DFT results

With LDA, we obtain for a (001)-oriented surface of scheelite LaNbO4 (14.7 Å film) (remark: doubtful: it includes the strain energy of another functional's geometry) a γ_surf of 0.91 J/m².

Calculations on the neutral Be vacancy (site 1 of 5) in Be5CdO6 (No. 8) (36-atom cell) with HSE06+D3(BJ)-ATM yield a theoretical largest Eg near the Fermi energy of 3.557 eV, a theoretical energy gap between occupied and unoccupied states of 0.000 eV, a cell spin magnetic moment of 2 μB and a highest spin magnetic moment among all atomic sites of 0.392 μB.

With r2SCAN+rVV10, we obtain for W-site Sb in WMoO4 (No. 187) (1 in 4) (remark: doubtful) a cell spin magnetic moment of 0.204 μB and a highest spin magnetic moment among all atomic sites of 0.018 μB.

Calculations on Mg2Ag (I4/mmm) with GGA-PBEsol yield an elastic stiffness constant C13 of 48.75 GPa, an elastic stiffness constant C33 of 52.63 GPa, an elastic stiffness constant C44 of 53.56 GPa, a polycrystalline Poisson's ratio ν (Hill average) of 0.285, a longitudinal wave velocity of the polycrystalline aggregate of 4.465 km/s and a speed of sound (shear waves, polycrystal) of 2.449 km/s.

With GGA-PBEsol, we obtain for FeB-type YNi a lattice constant a of 7.069 Å, a unit-cell parameter b of 4.055 Å, a lattice parameter c of 5.410 Å, a mass density of 6.321 g/cm³, a mean nearest-neighbor separation of 2.655 Å and a minimum interatomic distance of 2.470 Å. Experimentally, it has a = 7.12 Å (single crystal, single-crystal rotation and Weissenberg X-ray photographs, on the paper's own axes).

Calculations on a (100)-oriented surface of Ti2GeSi3 (No. 5) (6.3 Å film) with GGA-PBEsol yield a N(E) within ~0.2 eV of EF of 0.647 states/eV per atom.

Calculations on a (11-20)-oriented surface of WC-type NbN (14.6 Å film) with GGA-PBEsol yield a N(E) within ~0.2 eV of EF of 0.343 states/eV per atom.

Calculations on a neutral native P interstitial in Hf2Ti2P3 (No. 146) (28-atom cell, from the pure elements) with PET-OMat-S (machine-learned potential) yield an E_form of 2.74 eV.

With GGA-PBE, we obtain for cubic SrHfO3 (No. 221) a longitudinal wave velocity of the polycrystalline aggregate of 6.356 km/s, a speed of sound (shear waves, polycrystal) of 3.679 km/s and an elastic-constant Debye temperature TD of 500.1 K. Measurements on SrHfO3 (orthorhombic perovskite, Pnma) find a longitudinal speed of sound of 6118 m/s (ceramic, 298 K, 91% dense, ultrasonic pulse-echo), a transverse speed of sound of 3531 m/s (ceramic, 298 K, 91% dense, ultrasonic pulse-echo) and a Debye temperature of 490 K (ceramic, from elastic constants, 91% dense, ultrasonic pulse-echo).

Calculations on Zr-site Hf in D023 ZrAl3 (10% Hf) with GGA-PBE yield a N(E) within ~0.4 eV of EF of 0.280 states/eV per atom.

Calculations on the neutral Al vacancy (site 3 of 3) in GaAlN2 (No. 8) (24-atom cell, from the pure elements) with GGA-PBEsol yield an E_form of 9.35 eV.

Calculations on SnGeO4 (No. 113) with GGA-PBEsol yield an E_form of -1.75 eV per atom.

Calculations on the (11-20) surface of hcp Rh (P63/mmc) (8.2 Å film) with GGA-PBE yield a theoretical Eg of 0.00 eV. In experiments on bulk Rh (Fm-3m), the band gap is 0 eV (a metal, no gap).

With PBEsol+D3(BJ), we obtain for a neutral O vacancy in MgZnO2 (R-3m) (28-atom cell, from the pure elements) an E_form of 5.66 eV.

Calculations on a sheet of WMoO6 (Pmn21) (1 layer) with LDA yield an electron effective mass of 0.50 mₑ.

With WC, we obtain for Ta2AgCu3 (No. 156) a N(E) within ~0.4 eV of EF of 0.575 states/eV per atom.

With r2SCAN+D4, we obtain for P substituting for Te (6-fold site) in InSbSTe2 (R3m) (1 in 14) (remark: doubtful: the cells may differ in a second way, such as a distortion that only some of them made, so their differences needn't come from the stated change) a substitution energy E_sub of 0.74 eV.

With PBE+D3(BJ), we obtain for a (10-10)-oriented surface of 4H-SiC (5.3 Å film, hydrogen-capped) an ionization potential (IP) of 4.98 eV.

Calculations on a (11-20)-oriented surface of HgCd2S2Se (No. 156) (8.4 Å film) with rSCAN yield a theoretical Eg of 1.56 eV.

Calculations on a (100) film of Pt2Ni3 (about 8 Å thick ({211} on the underlying cubic axes)) with LDA yield an electron work function of 5.54 eV.

Calculations on a neutral Al vacancy in In2GaAlAs4 (R3m) (32-atom cell, from the pure elements) with optB88-vdW (remark: doubtful: it includes the strain energy of another functional's geometry) yield an E_form of 3.17 eV.

Calculations on a (0001)-oriented surface of MgAl2 (No. 164) (21.5 Å film) with SevenNet-l3i5 (machine-learned potential) yield a γ_surf of 0.82 J/m².

Calculations on K6Au2Si5Ge3 (No. 6) with r²SCAN yield a mass density of 3.453 g/cm³, a mean nearest-neighbor separation of 2.776 Å, a lattice constant a of 5.973 Å, a unit-cell parameter b of 11.93 Å, a lattice parameter c of 6.663 Å and a ∠(a, c) of the conventional cell of 90.00 degrees.

Calculations on a (001)-oriented surface of CsGaS2-mC16 (No. 15) (8.3 Å film) with HSE06 yield an electron affinity χ of 2.32 eV.